Simulation summary

## β′-MoO3
rVV10 results
volume: 13 Å³/atom
expt.: volume 13.18 Å³/atom (diffraction)

## ordered PbS0.5Se0.5 [R-3m]
PBEsol results
density: 8.091 g/cm³
mean distance to the nearest neighbour: 2.979 Å
lattice constant a: 4.241 Å
lattice constant c: 20.77 Å
shortest distance from Pb to another atom: 2.960 Å

## InGa2PAs2 [P3m1], uniaxial strain ∥ [11-20]: +1%
PET-OMat-S (machine-learned potential) results
volume: 25 Å³/atom

## ordered In0.4Al0.6N [R3m], +1% biaxial strain parallel to (0001)
PBEsol results
volume: 13 Å³/atom

## Hg4As [R-3m]
PET-OMat-S (machine-learned potential) results
remark: doubtful: it relaxed to a cell whose proportions differ from the given one's by over 8%
formation energy: 0.2 eV/atom

## Na2CdSe2O6 [R-3m]
revTPSS results
mean electron effective mass: 0.67 m_e

## Li2NbTaO6 [R-3]
WC results
calculated smallest direct gap: 2.894 eV

## TiGeO4 [P-421m]
SevenNet-l3i5 (machine-learned potential) results
formation energy: -2.3 eV/atom

## NiWMo2 [Cmm2], -0.8% uniaxial strain along [100]
PBE results
density of states within about 0.2 eV of the Fermi level: 0.769 states/eV per atom
mean Fermi velocity: 4.673 10⁵ m/s
energy relative to the unstrained cell: 0.558 meV/atom
uniaxial stress, positive in tension: -1.692 GPa

## GaY2N3 [P3m1]
HSE06@PBE results
calculated smallest direct gap: 2.313 eV

## LiBiF6 [R-3]
PBEsol results
volume: 14 Å³/atom
expt.: volume 13.55 Å³/atom (diffraction)

## ordered In0.75Ga0.25P [R3m], uniaxial strain ∥ [0001]: -1%
PBE results
energy relative to the unstrained cell: 0.964 meV/atom
uniaxial stress, positive in tension: -1.158 GPa

## Mn2NiV6O18 [P-1]
PBE+U results
formation energy: -2.2 eV/atom

## LiScV2O7 [C2]
PBE+U results
net magnetic moment: 0.0 μB/atom

## CsGeI2Br [P4/mmm]
MACE-MPA-0 (machine-learned potential) results
lowest optical phonon at the zone centre (negative if imaginary): -117.8 cm⁻¹

## C15 CaPt2
WC results
density of states within about 0.2 eV of the Fermi level: 0.711 states/eV per atom